{"formula": "chalcopyrite MgSiN2", "xc": "PBE+D4", "average volume per atom [Å³/atom]": 10.7}
{"formula": "Hf2Zr2C3P", "sg": "R-3m", "xc": "PBEsol", "average volume per atom [Å³/atom]": 13.7}
{"formula": "monoclinic MnSbSe2I", "sg": "C2/m", "xc": "MACE-MPA-0 (machine-learned potential)", "average volume per atom [Å³/atom]": 28.2, "expt.": "volume 27.15 Å³/atom (153 K, diffraction)"}
{"formula": "orthorhombic Co5PtFeMn", "sg": "Pmmm", "xc": "MACE-MPA-0 (machine-learned potential)", "average volume per atom [Å³/atom]": 12.1}
{"formula": "trigonal Al2InBP4", "sg": "P3m1", "xc": "r2SCAN", "average volume per atom [Å³/atom]": 19.5}
{"formula": "hexagonal In2ScP2As", "sg": "P-6m2", "xc": "PBE+D3(BJ)", "average volume per atom [Å³/atom]": 27.2}
{"formula": "TiSnS4", "sg": "Imma", "case": "+0.75% biaxial strain in the (100) plane", "xc": "PBE", "average volume per atom [Å³/atom]": 22.7}
{"formula": "monoclinic WZrHf2C4", "sg": "C2/m", "case": "-1% (100) biaxial strain", "xc": "SevenNet-l3i5 (machine-learned potential)", "average volume per atom [Å³/atom]": 12.0}